Computed values

Ta3SnS6 (tantalum tin sulfide) (P63/mcm, hexagonal), biaxially strained by -2.4% in the (11-20) plane; PBEsol; lattice constant a: 5.640 Å; lattice constant c: 14.15 Å; density: 7.152 g/cm³; mean distance to the nearest neighbour: 2.473 Å; shortest distance from Ta to its first shell of neighbours: 2.437 Å; longest distance from Ta to its first shell of neighbours: 2.488 Å
CuZn2GaSe4 (copper zinc gallium selenide) (R3m, rhombohedral); r²SCAN; lattice constant a: 4.015 Å; lattice constant c: 39.03 Å; density: 5.302 g/cm³; mean distance to the nearest neighbour: 2.407 Å; shortest distance from Se to its first shell of neighbours: 2.354 Å; longest distance from Se to its first shell of neighbours: 2.635 Å
MoTi3Si3Ge (Pm, monoclinic), biaxially strained by -1.5% in the (001) plane; PBE; lattice constant a: 4.942 Å; lattice constant b: 3.575 Å; lattice constant c: 7.142 Å; density: 5.542 g/cm³; mean distance to the nearest neighbour: 2.474 Å; shortest distance from Mo to its first shell of neighbours: 2.550 Å
LaCoNi2B (lanthanum cobalt nickel boride) (Imma, orthorhombic); PBE; lattice constant a: 4.888 Å; lattice constant b: 7.150 Å; lattice constant c: 8.223 Å
potassium chlorostannate (P21/c, monoclinic), biaxially strained by +2.4% in the (010) plane; r²SCAN; lattice constant a: 7.236 Å; lattice constant b: 7.026 Å; lattice constant c: 12.49 Å; density: 2.612 g/cm³; mean distance to the nearest neighbour: 2.619 Å; shortest distance from Sn to its first shell of neighbours: 2.447 Å [expt.: K2SnCl6 (P21/c): a = 6.983, b = 7.012 Å (40 K, neutron powder diffraction, on the paper's own axes); unstrained K2SnCl6 (cubic, Fm-3m): density = 2.71 g/cm³]
Sc6InN7 (R-3m); PBEsol; lattice constant a: 3.183 Å; lattice constant c: 54.26 Å; density: 5.051 g/cm³; mean distance to the nearest neighbour: 2.239 Å
TiTaNb4N6 (titanium tantalum niobium nitride) (P3m1, trigonal); PBE; lattice constant a: 2.951 Å; lattice constant c: 17.11 Å; density: 8.803 g/cm³; mean distance to the nearest neighbour: 2.216 Å; shortest distance from N to its first shell of neighbours: 2.190 Å; longest distance from N to its first shell of neighbours: 2.240 Å
Sc3AlN4 (R-3m); PBEsol; lattice constant a: 3.096 Å; lattice constant c: 30.17 Å; density: 4.333 g/cm³; mean distance to the nearest neighbour: 2.174 Å
La-In compound LaIn3 (Pm-3m, cubic); PBEsol; lattice constant a: 4.706 Å; density: 7.703 g/cm³; mean distance to the nearest neighbour: 3.327 Å [expt.: a = 4.739 Å]
CuFeV4O12 (copper iron vanadium oxide) (P-1, triclinic); LDA; lattice constant a: 5.027 Å; lattice constant b: 6.644 Å; lattice constant c: 7.011 Å; density: 3.989 g/cm³; mean distance to the nearest neighbour: 1.720 Å; shortest distance from O to its first shell of neighbours: 1.639 Å
copper silver sulfide (Pnma, orthorhombic); PBE; lattice constant a: 8.335 Å; lattice constant b: 4.025 Å; lattice constant c: 6.644 Å; density: 6.064 g/cm³; mean distance to the nearest neighbour: 2.330 Å; shortest distance from Cu to its first shell of neighbours: 2.256 Å [expt.: AgCuS (stromeyerite, Cmcm): density = 6.33 g/cm³ (calculated from X-ray cell)]
ordered As2Se1.5S1.5, 2D form, uniaxial ε = +1% along the shortest lattice translation; PBEsol; lattice constant a: 4.183 Å; lattice constant b: 11.67 Å; mean distance to the nearest neighbour: 2.316 Å; height between the outermost atoms: 2.807 Å; shortest distance from Se to its first shell of neighbours: 2.390 Å; longest distance from Se to its first shell of neighbours: 2.457 Å